Calculated properties

Formula & Symmetry & System & Functional & Remark & Result & observed \\
\hline
Ga5Al3Se5S3 & P3m1 & at 6 GPa & rev-vdW-DF2 & - & atomic volume 20.9 Å³ per atom & - \\
Ga3AlBP5 & R3m & - & PBEsol & - & G_Hill 55.58 GPa; Young's modulus E in the Hill approximation 139.1 GPa; elastic tensor component C11 165.7 GPa; elastic tensor component C12 54.82 GPa; elastic tensor component C13 47.88 GPa & - \\
La4GePTe2 & Imma & Imma order with 46% unlike pairs & PBEsol & - & D(E) averaged from about 0.4 eV below to about 0.4 eV above EF 0.351 states/eV per atom; relative energy vs. P2/m ordering 1.694 meV per atom & - \\
BaAgPbGa2 & Imm2 & - & vdW-DF & doubtful: it includes the strain energy of another functional's geometry & formation energy per atom -0.34 eV per atom & - \\
Ag5Au2 & I4/mmm & - & PBEsol & - & atomic volume 16.7 Å³ per atom & - \\
Sr3SnGe5P6 & Cm & on the lattice of Ca3SnGe5P6 & N12-SX & doubtful: so small a gap may close between the k-points & calculated band gap 0.02 eV & - \\
Ga4Al2As3Sb3 & P3m1 & +3% biaxial strain in the (0001) plane & r²SCAN & - & strain along the (0001) plane normal -1.370 % & - \\
CrMnPt6 & P4/mmm & - & PBEsol & - & D_calc 18.37 g/cm^3; ⟨dNN⟩ 2.723 Å; a-axis lattice constant 3.868 Å; lattice parameter c 7.718 Å; mean Pt-site bond distance (CN = 12) 2.733 Å & - \\
FeCo3Al2 & P4/mmm & -0.5% uniaxial strain along [001] & WC & - & net magnetic moment μ 0.85 μB/atom & - \\
PtCo4Ni3 & Pmm2 & -1% biaxial strain in the (010) plane & PET-OMat-S (machine-learned potential) & - & strain energy per atom 1.805 meV per atom; average in-plane normal stress (+ tensile, − compressive) -2.519 GPa & - \\
VSnO4 & I41md & spins up-down-up-down & PBEsol+U & - & net magnetic moment μ 0.00 μB/atom & - \\
ScZrN2 & P4/mmm & - & TM & - & atomic volume 11.7 Å³ per atom & - \\
hcp Kr & P63/mmc & at 1.5 GPa & HSE06+D3 & - & bulk modulus K 9 GPa & Kr (fcc, Fm-3m) at ambient pressure: bulk modulus 3.5 GPa \\
Ag4Tl4S6TeSe & P1 & - & PBEsol & - & formation energy per atom -0.13 eV per atom & - \\
Ge2Si3C7 & Amm2 & at 2 GPa & r2SCAN+rVV10 & doubtful: the result may have an error that comes from the set-up or the analysis & distance from Ge to its farthest first-shell neighbor 1.855 Å & - \\
SnTe & P63/mmc & - & PBEsol & - & D(E) averaged from about 0.2 eV below to about 0.2 eV above EF 0.199 states/eV per atom; avg. Fermi velocity vF 6.677 10⁵ m/s; G_Hill 20.21 GPa; Young's modulus E in the Hill approximation 52.59 GPa; elastic tensor component C11 54.08 GPa; elastic tensor component C12 29.48 GPa & SnTe (Fm-3m): shear modulus 20.8 GPa (isotropic average of measured elastic constants), Young's modulus 51.2 GPa (ultrasonic pulse echo) \\
MgCd2Te3 & Imm2 & - & r²SCAN & - & formation energy per atom -0.73 eV per atom & - \\
Co3PtCu & R3m & at 10 GPa & PBEsol+DMFT & - & long-time d-shell moment in the paramagnet (maximum over sites) 1.137 μ_B; maximum equal-time d-shell moment 1.717 μ_B; quasiparticle mass enhancement 1/Z 2.589 & - \\
Nb3Si2 & P4/mbm & -0.8% biaxial strain in the (100) plane & LAK & - & D(E) averaged from about 0.2 eV below to about 0.2 eV above EF 0.608 states/eV per atom & - \\
Co5GaAl4 & P4/mmm & - & LDA & - & D(E) averaged from about 0.2 eV below to about 0.2 eV above EF 0.511 states/eV per atom & - \\
B20 MnSi & - & +1% biaxial strain in the (110) plane & r²SCAN & - & net magnetic moment μ 1.00 μB/atom & unstrained MnSi (P213): saturation moment per atom 0.2 μB (below Curie temperature) \\
A15 V3Au & Pm-3n & +1% uniaxial strain along [001], other dimensions held & SCAN & - & D(E) averaged from about 0.2 eV below to about 0.2 eV above EF 1.537 states/eV per atom & - \\
WPd & P4/nmm & - & PBEsol & - & atomic volume 15.1 Å³ per atom & - \\
BaNb2O6 & Pmma & - & MACE-MPA-0 (machine-learned potential) & - & atomic volume 14.7 Å³ per atom & BaNb2O6 (P21/c): volume 13.86 Å³/atom (diffraction) \\